Computed values

A lithium dopant on a copper site in Ag$_{3}$Cu$_{2}$ (space group I4/mmm) (site fraction 1/10) was studied in DFT (PBEsol), where its ΔE$_{sub}$ equals -0.40 eV. Within DFT (r2SCAN), a (10-10)-oriented surface of Sc$_{3}$Pt$_{3}$CuGe$_{2}$ (space group P-62m) (11.4 Å thick) is found to have a mean distance to the closest neighbouring atom of 2.564 Å, a film thickness t from the outermost nuclear positions of 10.17 Å and a minimum nearest-neighbour distance of 2.503 Å. A (10-10)-oriented surface of La$_{6}$In$_{2}$Sb (space group P-62m) (7.5 Å thick) was studied in v2-sregTM, where its electronic DOS in a window of about ±0.2 eV centered on the Fermi energy equals 1.690 states/eV per atom. Within vdW-DF3-opt2, a neutral silicon-site vacancy (site 4 of 7) in ordered Ge$_{0.125}$Si$_{0.875}$ (space group C2/m) (48-site supercell, μ_Ge at the Ge-rich limit) (remark: doubtful: it includes the strain energy of another functional's geometry) is found to have a ΔE$_{f}$ of 3.16 eV. A (001)-oriented surface of ScCu$_{2}$Si (space group Cmcm) (6.3 Å thick) was studied in HISS (remark: doubtful: it includes the strain energy of another functional's geometry), where its surface energy σ equals 1.61 J/m2. A (001)-oriented surface of Cd$_{2}$CuP$_{2}$O$_{8}$ (space group P-1) (6.5 Å thick) was studied in DFT (LDA) (remark: doubtful: it includes the strain energy of another functional's geometry), where its surface energy σ equals 0.48 J/m2. Hf8Sn (space group I4/mmm) was studied in DFT (PBEsol), where its C$_{33}$ equals 149.2 GPa, its C$_{44}$ equals 84.27 GPa, its Hill-averaged Poisson ratio equals 0.305, its longitudinal wave velocity of the polycrystalline aggregate equals 3.640 km s⁻¹, its transverse sound velocity v$_{t}$ of the polycrystalline aggregate equals 1.929 km s⁻¹ and its θ$_{D}$^el equals 231.4 K. NbSe$_{2}$Cl$_{2}$ (space group P-1) was studied in r2SCAN+D3(BJ), where its V/N equals 23.7 A^3/atom. When it is measured, the volume is 23.68 Å³/atom (diffraction). Within r2SCAN+SOC, a (010)-oriented surface of WPt$_{2}$Ge$_{3}$ (space group Pmc2$_{1}$) (9.3 Å thick) is found to have an electronic DOS in a window of about ±0.2 eV centered on the Fermi energy of 0.595 states/eV per atom. Cu$_{2}$CdSiSe$_{4}$ (space group Aem2) was studied in DFT (LDA), where its computed energy gap equals 0.00 eV. A niobium dopant on a titanium site (site 2 of 2) in Zr$_{2}$Ti$_{3}$VC$_{6}$ (space group P4/mmm) (site fraction 1/12) was studied in DFT (PBEsol), where its electronic DOS in a window of about ±0.4 eV centered on the Fermi energy equals 0.293 states/eV per atom. Within DFT (PBEsol), a (11-20) film of YbZnSn (about 9 Å thick, with Pb for the outermost Sn) (remark: doubtful) is found to have an electronic DOS in a window of about ±0.2 eV centered on the Fermi energy of 2.210 states/eV per atom. A neutral Se-on-Te antisite (site 7 of 7) in Zr3TiSeTe7 (space group P3m1) (36-atom cell, from the pure elements) was studied in MS-PBEl (remark: doubtful: it includes the strain energy of another functional's geometry), where its ΔE$_{f}$ equals -0.42 eV. Ti$_{5}$Ni$_{3}$ (space group P4/mmm) was studied in r2SCAN+rVV10, where its E$_{form}$ equals -0.29 eV atom⁻¹. Within DFT (PBEsol), Ca$_{2}$Rh$_{3}$CuSb$_{4}$ (space group C222) is found to have an electronic DOS in a window of about ±0.4 eV centered on the Fermi energy of 0.542 states/eV per atom. A phosphorus dopant on an antimony site (5-fold site) in Sr$_{2}$Ir$_{4}$SnSb$_{3}$ (space group C222) (site fraction 1/9) was studied in r2SCAN+D3(BJ), where its electronic DOS in a window of about ±0.4 eV centered on the Fermi energy equals 0.535 states/eV per atom.